Calculated properties

| crystal | symmetry | system | method | remark | computed least direct gap [eV] | lab value |
|---|---|---|---|---|---|---|
| OsAl2 | I4/mmm | - | PBE+D3 | - | 1.28 | - |
| Cs2ZnSn3Se8 (cesium zinc tin selenide) | P212121, No. 19 | - | rev-vdW-DF2 | - | 0.93 | band gap = 2.12 eV (orthorhombic) |
| CsCu2I3 | Cmcm | - | r2SCANh | - | 3.11 | - |
| CaSi2B2O8 | Pnma | - | r2SCANh | - | 7.43 | - |
| HoNiSb (holmium nickel antimonide) | F-43m, No. 216 | - | B3LYP | 4f levels left out | 1.82 | - |
| Ag5IO6 | R-3c | - | r2SCAN0 | - | 2.24 | band gap = 1.4 eV (optical) |
| β-Ag8SnSe6 | - | using the r²SCAN-relaxed structure | r2SCANh | it relaxed far from the starting structure | 0.89 | band gap = 0.82 eV |
| rock-salt barium selenide | Fm-3m, No. 225 | after r2SCAN+rVV10 structural relaxation | LC-ωPBE | - | 7.75 | smallest direct gap = 3.66 eV (NaCl type, single crystal, 2 K, direct gap at X point) |
| Mg2Si | Fm-3m | - | HSE06 | - | 2.56 | smallest direct gap = 2.1 eV (fluorite, Γ15 to Γ1 transition, from optical spectra) |
| ZnMoO4 (zinc molybdate) | P-1, No. 2 | - | HSEsol | - | 5.32 | optical gap = 3.96 eV (roughly, as the cut-off of a 2 mm thickness, at an unstated temperature, by optical transmission, on a single crystal) |
| wurtzite zinc sulphide | - | using the r²SCAN-relaxed structure | r2SCANh | - | 3.45 | band gap = 3.91 eV (2H, 2 K, gap at Gamma) |
| LiV3O8 (lithium trivanadate) | P21/m, No. 11 | - | r2SCAN0 | - | 4.46 | - |
| Cs3Bi2Br9 (cesium bismuth bromide) | P-3m1, No. 164 | after r2SCAN+rVV10 structural relaxation | LAK | - | 3.03 | band gap = 2.5 eV |
| Sr-åkermanite (Sr2MgSi2O7) | P-421m | on the r2SCAN structure | B3LYP | - | 7.00 | - |
| malayaite (CaSnSiO5) | - | - | HSE06+D3 | - | 5.65 | - |
| beta-NaFeO2-type zinc germanium nitride | - | - | HSE06 | - | 3.28 | band gap = 3.2 eV (powder, diffuse reflectance at room temperature) |